DFT results

When Li3Sb (Fm-3m) is measured, the smallest direct gap is 3.1 eV (film, optical). According to HSE06@PBE, hexagonal Li₃Sb has a calculated minimum direct band gap of 2.464 eV.

According to DFT-PBE, a 2D form of GeSb₂Te₄ (on the lattice of SnSb2Te4) has a calculated minimum direct band gap of 0.871 eV.

At the DFT-PBEsol level, BaSr₂Zr₃O₉ (P3̄m1, trigonal) shows a calculated minimum direct band gap of 3.386 eV.

As measured, LaCuOTe (P4/nmm) has a band gap of 2.4 eV (powder, optical measurement). At the PBE+D3 level, LaCuOTe (P4/nmm) shows a calculated minimum direct band gap of 1.474 eV.

According to HSE06@PBE, InAlO₃ (R32, rhombohedral) (-4.5% biaxial strain in the (0001) plane, other dimensions held) has a calculated minimum direct band gap of 5.330 eV.

At the PBEsol0 level, ScGa₂AlO₆ (R3, rhombohedral) (-2% biaxial strain in the (0001) plane) shows a calculated minimum direct band gap of 7.080 eV.

According to hybrid DFT (HSE06), HfSi₂O₆ (C222, orthorhombic) has a calculated minimum direct band gap of 6.866 eV.

When unstrained HfSe2 (1T, P-3m1) is measured, the smallest direct gap is 2.02 eV (reflectivity). According to HSE06@PBE, CdI2-type HfSe₂ (-1.5% biaxial strain in the (0001) plane, other dimensions held) has a calculated minimum direct band gap of 2.033 eV.

According to DFT-PBE, In₃AlGa₂N₆ (P31m, trigonal) has a calculated minimum direct band gap of 0.476 eV.

According to DFT-PBE, Y₂CdSe₄ (P3m1, trigonal) (at 1.5 GPa) has a calculated minimum direct band gap of 0.596 eV.

According to hybrid DFT (HSE06), Tl₃TaSe₄ (I4̄3m, cubic) has a calculated minimum direct band gap of 2.962 eV.

At the PBE+U level, MnZrO3 (R3c) shows a calculated minimum direct band gap of 3.680 eV.

According to r2SCAN0, AlGa₃Sb₄ (P3m1, trigonal) (at 4 GPa) has a calculated minimum direct band gap of 1.823 eV.

At the HSE06@PBE level, HfMoO₅ (Pmn2₁, orthorhombic) (at 6 GPa) shows a calculated minimum direct band gap of 2.398 eV.

According to HSE06@PBE, Cs₂TlBiBr₆ (Fm3̄m, cubic) (-0.75% biaxial strain in the (001) plane) has a calculated minimum direct band gap of 2.146 eV.

According to DFT-PBEsol, Al₄In₇GaN₁₂ (P3m1, trigonal) has a calculated minimum direct band gap of 0.466 eV.